formula  space group  system  experiment  functional  result
C  Fd-3m  +3% shear strain between [110] and [001]  unstrained C (diamond, Fd-3m): smallest direct gap 7.02 eV (single crystal, 295 K, type IIb, optical)  HSE06 hybrid DFT  theoretical E_g^dir 6.521 eV
triclinic C6H4ClNO2  P1  at 2 gigapascals  -  rVV10  theoretical E_g^dir 3.162 eV
orthorhombic Ra3SrO4  Cmmm  -  -  mBJ  theoretical E_g^dir 3.328 eV
trigonal Cd6SSe5  P3m1  -  -  GGA-PBEsol  theoretical E_g^dir 0.558 eV
rhombohedral LaCoH6  R-3m  -1.5% biaxial strain in (0001), no Poisson relaxation  -  HSE06 hybrid DFT  theoretical E_g^dir 3.384 eV
β-Bi2Ti4O11  -  uniaxial [010] strain of +0.5%  -  rVV10  theoretical E_g^dir 2.535 eV
Ga2SiSe  I-42d  -  -  DD-RSH-CAM  theoretical E_g^dir 1.844 eV
orthorhombic In2BP3  Imm2  -  -  HSE06 hybrid DFT  theoretical E_g^dir 1.327 eV; harmonic average of the effective mass of holes over crystal directions 0.217 mₑ
monoclinic BaAu2SnS2Se2  C2  -  -  optB88-vdW  theoretical E_g^dir 1.325 eV
tetragonal Cs2ZnCl4  I4/mmm  -  -  DD-r2SCANH  theoretical E_g^dir 6.993 eV
monoclinic Cd2Zn2Se3Te  Pm  -  -  r2SCAN meta-GGA  theoretical E_g^dir 1.214 eV
orthorhombic Mg2GeO4  Imma  under uniaxial strain of +2% in the [001] direction, other dimensions fixed  Mg2GeO4 (spinel, Fd-3m): optical gap 5.1 eV (film, spectroscopic ellipsometry)  GAM  theoretical E_g^dir 2.970 eV
zinc-blende CdSe  F-43m  (111) in-plane biaxial strain of +1.5%  unstrained CdSe (sphalerite, F-43m): band gap 1.7 eV (300 K, direct)  PBE0  theoretical E_g^dir 1.765 eV
tetragonal MgZnTe2  P-4m2  (001) in-plane biaxial strain of -0.75%  -  HSE06 hybrid DFT  theoretical E_g^dir 2.623 eV
tetragonal Ba2Mg2As2O  I4/mmm  -  -  r2SCAN0  theoretical E_g^dir 1.946 eV
trigonal ZrSn2S3Se3  P3m1  under uniaxial strain of +1.5% in the [11-20] direction, other dimensions fixed  -  evGW0@r2SCAN  theoretical E_g^dir 2.162 eV
rhombohedral Ag3AuSe2  R-3m  -  Ag3AuSe2 (I4132): band gap 0.9 eV (powder, diffuse reflectance)  LDA (VWN)  theoretical E_g^dir 1.229 eV
Zn3S2Se  I-4m2  -1.5% biaxial strain in the (100) plane, other dimensions held  -  r2SCAN0  theoretical E_g^dir 4.053 eV
Cs2WO2S2  C2/c  -0.75% biaxial strain in the (001) plane  -  HSE06 hybrid DFT  theoretical E_g^dir 3.827 eV
trigonal AlB2P2Sb  P3m1  at the lattice parameters of GaB2P2Sb  -  GGA-PBEsol  theoretical E_g^dir 0.552 eV
Ba2CuO2I  R-3m  -  -  HSE06 hybrid DFT  theoretical E_g^dir 3.766 eV
CsSbS2  R-3m  -  -  GGA-PBEsol  theoretical E_g^dir 1.209 eV
tetragonal Sr2F2ClBr  P4mm  -  -  AM05  theoretical E_g^dir 5.514 eV
tetragonal LiH4WNS4  I-4  -  -  HSE06+D3(BJ)  theoretical E_g^dir 2.806 eV; harmonic average of the effective mass of holes over crystal directions 1.269 mₑ
rhombohedral RbAg2RhF6  R-3  -  -  DFT-LDA  theoretical E_g^dir 1.263 eV
orthorhombic InAl3PAs3  Pmm2  -  -  HSE12s  theoretical E_g^dir 1.980 eV
orthorhombic CsRbLi2I4  Imm2  +2% biaxial strain in (100), no Poisson relaxation  -  GGA-PBEsol  theoretical E_g^dir 3.640 eV
rhombohedral Ge3Si  R3m  +2% biaxial strain in (0001), no Poisson relaxation  -  evGW0@r2SCAN  theoretical E_g^dir 0.752 eV
trigonal MgZn2O3  P3m1  (0001) in-plane biaxial strain of +1.5%  MgZn2O3 (alloy, P63mc): band gap 3.99 eV (film, optical transmission)  mBJ  theoretical E_g^dir 3.030 eV
Rb2CaThO4  P2/m  +1.2% biaxial strain in the (010) plane  -  HSE06 hybrid DFT  theoretical E_g^dir 4.667 eV
rhombohedral Al2GaAs3  R3  -  -  HSE06 hybrid DFT  theoretical E_g^dir 1.888 eV
SrO  P63/mmc  started as P63/mmc  SrO (NaCl type, Fm-3m): smallest direct gap 5.79 eV (single crystal, 2 K, direct gap at X point)  GGA-PBEsol  theoretical E_g^dir 2.618 eV